Compound  Space group  System  experiment  Method  Remark  Highest-frequency Γ mode without LO–TO splitting [cm⁻¹]
ordered Ga0.5Al0.5BP2  Pmm2  -  -  rVV10  without LO-TO splitting  862
AgCdO2  R-3m  -  -  SevenNet-l3i5 (machine-learned potential)  without LO-TO splitting  366
As3 Ga2 In1  Imm2  -  -  GFN1-xTB (tight binding)  without LO-TO splitting  253
ordered Si0.5Ge0.25Sn0.25  P-4m2  -  -  LDA  without LO-TO splitting  379
cubic double perovskite Ba2MgWO6  -  -  highest zone-centre phonon 812 cm⁻¹ (powder, Raman)  MACE-MPA-0 (machine-learned potential)  without LO-TO splitting  773
ordered Sn0.25Ge0.375Si0.375  P3m1  at 4 GPa  -  PET-OMAD-S (machine-learned potential)  without LO-TO splitting  464
In1 Te1  -  free-standing 2D crystal  -  PBE  without LO-TO splitting  195
I1 Li1  Fm-3m  -  I1 Li1 (Fm-3m): highest zone-centre phonon 144 cm⁻¹ (film, far-infrared transmission)  PBEsol  without LO-TO splitting  163
Al1 B1 N2  -  free-standing 2D crystal  -  PBE+D3  without LO-TO splitting  1269
Cd4GeSiO8  P3m1  -  -  SevenNet-l3i5 (machine-learned potential)  without LO-TO splitting  864
As1 B1  P6_3/mmc  +3% biaxial strain in the (0001) plane  unstrained As1 B1 (zinc blende, F-43m): highest zone-centre phonon 698 cm⁻¹ (single crystal, 294 K, Raman spectroscopy)  rev-vdW-DF2  without LO-TO splitting  721
Cu1 Ga1 S2  P4/mmm  +3% uniaxial strain along [001]  unstrained Cu1 Ga1 S2 (chalcopyrite, I-42d): highest zone-centre phonon 372 cm⁻¹ (Raman spectroscopy)  LDA  without LO-TO splitting  293
NaLuO2  I41/amd  -  -  MACE-MPA-0 (machine-learned potential)  without LO-TO splitting  428
TaCo2Ag  Fm-3m  -  -  PBE  without LO-TO splitting  229
wurtzite HgTe  P6_3mc  -  HgTe (zinc blende, F-43m): highest zone-centre phonon 116 cm⁻¹ (film, 1.5 K, resonant Raman scattering)  PBEsol  without LO-TO splitting  136
InGaPSb  R3m  -1.5% biaxial strain in the (0001) plane  -  MACE-MPA-0 (machine-learned potential)  without LO-TO splitting  323